Computed values

r2SCAN predicts that CrCo$_7$As$_{24}$ (R$\bar{3}$, rhombohedral) has a formation energy per atom of -0.26 eV per atom. r2SCAN+rVV10 predicts that Hf$_3$Zr$_3$O$_{10}$Se$_2$ (Pc, monoclinic) has a formation energy per atom of -3.43 eV per atom. r2SCAN+rVV10 gives Mg$_2$HgTe$_3$ (Cc, monoclinic) a formation energy per atom of -0.73 eV per atom. r2SCAN+rVV10 predicts that Li$_2$MgGeSe$_4$ (Pmn2$_1$, orthorhombic) has a formation energy per atom of -1.04 eV per atom. r2SCAN gives Zn$_{36}$SiSe$_{35}$ (P31m, trigonal) a formation energy per atom of -0.79 eV per atom. r2SCAN+rVV10 gives YB3O6 (P21/c) a formation energy per atom of -3.01 eV per atom. r2SCAN+rVV10 gives Sc3SbSe6 (C2/m) a formation energy per atom of -1.50 eV per atom. HSE06 predicts that calcite-type InBO3 (R-3c) has a formation energy per atom of -2.14 eV per atom. r2SCAN gives Zr$_{25}$Te$_{48}$ (P$\bar{3}$1m, trigonal) a formation energy per atom of -1.05 eV per atom. r2SCAN gives KMo$_6$N$_9$ (P$\bar{6}$2m, hexagonal) a formation energy per atom of -0.43 eV per atom. r2SCAN gives Cs$_4$Li$_4$Cu$_2$Ga$_2$Se$_5$S$_3$ (C2, monoclinic) a formation energy per atom of -1.19 eV per atom. Measurements on Ca2ZnN2 (I4/mmm) find a formation enthalpy of -379 kJ/mol (298 K, calorimetry). r2SCAN gives Ca$_2$ZnN$_2$ (I4/mmm, tetragonal) a formation energy per atom of -0.87 eV per atom.